Simulation summary

HfK2HF5 (Amm2), at 16 GPa / MS1 / calculated minimum direct energy gap 6.334 eV
C4H5NO4S (P-1), +1.5% biaxial strain in the (001) plane / r2SCAN+rVV10 / atomic volume 9.8 Å³ per atom [experiment: unstrained C4H5NO4S (P-1): volume = 10.29 Å³/atom (150 K, diffraction)]
Mo3W2Nb4 (P-3m1) / DFT (r2SCAN) / heat of formation -0.10 eV atom⁻¹
Cu2CdSnSeTe3 (Cm) / hybrid DFT (HSE06) / calculated minimum direct energy gap 0.618 eV